{"formula": "cubic potassium hexachlorotellurate", "sg": "Fm-3m, cubic", "case": "(211) surface plane, terminated by KCl (out of K2TeCl2) over half a plane of Cl and K2TeCl2, from the bulk band edges", "xc": "r2SCAN+rVV10", "ionization potential (IP) [eV]": 6.3}
{"formula": "vanadium(V) oxide", "sg": "C2/m, monoclinic", "case": "(311) surface plane, terminated by half a plane of O over V, half a plane of O and O, from the bulk band edges", "xc": "r2SCAN+rVV10", "ionization potential (IP) [eV]": 8.5}
{"formula": "CuAlTeSe", "sg": "Cc", "case": "(010) surface, ending in AlTeSe over Cu, from the bulk band edges", "xc": "r2SCAN meta-GGA", "ionization potential (IP) [eV]": 5.1}
{"formula": "Ag2Cr2GeS6", "sg": "C2/m, monoclinic", "case": "(001) surface plane, terminated by half a plane of Ag over 3 S, from the bulk band edges", "xc": "HSE06 hybrid DFT", "ionization potential (IP) [eV]": 4.6}
{"formula": "TbCuS2", "sg": "P21/c", "case": "(102) surface, ending in Cu over Tb, from the bulk band edges", "xc": "HSE06 hybrid DFT", "remark": "4f levels left out", "ionization potential (IP) [eV]": 5.3}
{"formula": "Ca2HfS4", "sg": "Cmmm", "case": "(010) surface, ending in HfS2 over S, from the bulk band edges", "xc": "r2SCAN meta-GGA", "ionization potential (IP) [eV]": 6.7}
{"formula": "calcium gluconate", "sg": "C2, monoclinic", "case": "(101) surface plane, terminated by H (out of HO2) over O, H, 2 H, 2 O (out of HO2) and H, from the bulk band edges", "xc": "r2SCAN+rVV10", "ionization potential (IP) [eV]": 6.9}
{"formula": "CeSc3(BO3)4", "sg": "R32", "case": "(10-11) surface, ending in 2 O over Sc, from the bulk band edges", "xc": "r2SCAN+U", "ionization potential (IP) [eV]": 5.2}
{"formula": "CuMnVO4", "sg": "Cmcm", "case": "(111) surface, ending in half a plane of Mn over O, from the bulk band edges", "xc": "r2SCAN+U", "ionization potential (IP) [eV]": 5.4}
{"formula": "CsRb2SiF7", "sg": "P4/mbm", "case": "(210) surface, ending in CsF (out of CsSiF) over 2 F, Rb, F, Rb, Si (out of CsSiF), F and F, from the bulk band edges", "xc": "r2SCAN meta-GGA", "ionization potential (IP) [eV]": 5.8}
{"formula": "iron aluminate", "sg": "I4_1/amd, tetragonal", "case": "(110) surface plane, terminated by half a plane of Fe over 2 O, from the bulk band edges", "xc": "r2SCAN+U", "ionization potential (IP) [eV]": 4.2}
{"formula": "TiSn9O20", "sg": "C2/m, monoclinic", "case": "(11-1) surface plane, terminated by 5 O over 5 Sn, from the bulk band edges", "xc": "HSE06 hybrid DFT", "ionization potential (IP) [eV]": 9.3}
{"formula": "La2OSe2", "sg": "Pnma, orthorhombic", "case": "(100) surface plane, terminated by Se over La, from the bulk band edges", "xc": "r2SCAN+rVV10", "ionization potential (IP) [eV]": 4.8}
{"formula": "Sr14Al8Ge3", "sg": "R-3, rhombohedral", "case": "(10-11) surface plane, terminated by Sr2Al (out of Sr3Al2) over Al, from the bulk band edges", "xc": "HSE06 hybrid DFT", "ionization potential (IP) [eV]": 3.1}
{"formula": "Bi2InS4Cl", "sg": "C2/m", "case": "(10-1) surface, ending in S over S and Bi, from the bulk band edges", "xc": "r2SCAN+rVV10", "ionization potential (IP) [eV]": 6.8}
{"formula": "orthorhombic CsPbBr3", "sg": "Pnma", "case": "(001) surface, ending in Br over Cs, from the bulk band edges", "xc": "HSE06 hybrid DFT", "ionization potential (IP) [eV]": 6.4, "measured": "CsPbBr3 (perovskite, Pnma): ionisation energy 5.5 eV (film, ultraviolet photoelectron spectroscopy)"}